Calculated properties

| crystal | space group | case | method | remark | result | measured |
|---|---|---|---|---|---|---|
| Ta5MoC6 | Cmmm | - | RPBE | - | computed band-gap energy 0.00 eV | - |
| Pb2MgSSe2 | No. 71 | - | DFT-PBE | - | computed band-gap energy 0.71 eV | - |
| manganese iron germanide MnFe2Ge | No. 225 | - | DFT-PBEsol | not the ground state | net magnetization 0.76 μB per atom | MnFe2Ge (alloy, P63/mmc): saturation moment per atom = 1.275 μB (10 K, SQUID magnetometry up to 5 T) |
| wurtzite BeS | P63mc | - | PET-OMAD-S+D3(BJ) (machine-learned potential) | - | relative energy vs. the sphalerite-type polymorph 7.84 meV/atom | - |
| GeSi9 | Imm2 | - | PET-OMAD-S (machine-learned potential) | without LO-TO splitting | highest Γ-point phonon frequency 500 cm^-1 | - |
| HgZn2SeTe2 | No. 156 | -1.2% (0001) biaxial strain | PET-OMat-S (machine-learned potential) | - | strain-induced change in total energy 1.917 meV/atom; average in-plane stress (tensile positive) -0.895 GPa | - |
| wurtzite BP | - | - | GFN1-xTB (tight binding) | - | bulk modulus K 163 GPa | BP (F-43m): bulk modulus = 173 GPa |
| PbCdSeTe | No. 38 | - | PBE+D3 | - | computed band-gap energy 0.00 eV | - |
| ordered Ge0.625Si0.375 | No. 156 | - | GFN1-xTB (tight binding) | - | cell volume per atom 23.3 Å3/atom | - |
| Ge3Si2C | No. 156 | -1.5% (0001) biaxial strain | DFT-PBE | - | cell volume per atom 18.4 Å3/atom | - |
| tin oxide Sn6O | No. 163 | - | PBE+D2 | - | average DOS within approximately ±0.4 eV of the Fermi level 0.478 states/eV per atom | - |
| SnZn4SSe4 | C2/m | - | PET-OMat-S (machine-learned potential) | without LO-TO splitting | highest Γ-point phonon frequency 234 cm^-1 | - |